Computed values

AlCs2F6Li (No. 164)
functional: G0W0 with spin-orbit coupling
calculated band-gap energy: 11.93 eV

Sc3Co2 (C2/m)
functional: PBEsol
calculated band-gap energy: 0.00 eV

alpha-O3Sb2
functional: HSE06
calculated band-gap energy: 4.35 eV
experimental value: optical gap 4.0 eV (roughly, for indirect transitions, at an unstated temperature, by optical measurements)

Bi2CaPd (No. 129)
functional: HSE06 with spin-orbit coupling
calculated band-gap energy: 0.00 eV

body-centered cubic F6S
functional: HSE06
calculated band-gap energy: 9.08 eV

AlH6LiRb2 (No. 164)
functional: HSE06
calculated band-gap energy: 3.55 eV

Ba3Ga2O5F2 (I4/mmm)
functional: HSE06
calculated band-gap energy: 3.29 eV

In3AlP4 (P-43m)
functional: HSE06
calculated band-gap energy: 2.01 eV
experimental value: In3AlP4 (alloy, P63mc): band gap 2.05 eV (nanostructure, 300 K, cathodoluminescence)

Ca3O7Zr2 (No. 63)
functional: QSGW
calculated band-gap energy: 7.10 eV

CuTiZr (No. 107)
functional: r2SCAN
calculated band-gap energy: 0.00 eV

Cr2MoV8 (No. 12)
functional: r2SCAN
calculated band-gap energy: 0.00 eV

Cd3S2Te (No. 43)
functional: HSE06
calculated band-gap energy: 1.63 eV

Al2GeSe (No. 122)
functional: GW (G₀W₀@HSE06)
calculated band-gap energy: 2.23 eV

AsBeCsO4 (No. 33)
functional: r2SCAN
calculated band-gap energy: 4.99 eV

L21 Cu2InLu
functional: HSE06
calculated band-gap energy: 0.00 eV

cubic antiperovskite AsCa3N
functional: r2SCAN
calculated band-gap energy: 1.08 eV